Computed values

KYS2 [P-3m1] by DFT-LDA -> volume 24.4 A^3/atom [experiment: KYS2 (R-3m): volume 25.54 Å³/atom (293 K, diffraction)]
Al3Rh3Ni2PdZn3 [Imm2] by MACE-MPA-0 (machine-learned potential) -> volume 13.3 A^3/atom
antiperovskite La3InO by r2SCAN+D4 -> volume 26.1 A^3/atom
Si7Ge9 [P3m1], uniaxial strain ∥ [0001]: +2.4% by r²SCAN -> volume 21.9 A^3/atom